Simulation summary

As measured, Cd2SiO4 (Fddd) has a = 6.011 Å (single crystal, single-crystal X-ray diffraction, on the paper's own axes).
Task: estimate the revPBE result for Cd2SiO4 (Fddd).
Answer: cell length a 6.182 Å, b 10.144 Å and lattice parameter c 11.979 Å

Experiment gives YAg2 (I4/mmm) a = 3.701, c = 9.201 Å (MoSi2 type).
Q: What does vdW-DF-cx give for YAg2 (I4/mmm)?
A: The cell length a is 3.682 Å and the lattice parameter c is 9.123 Å.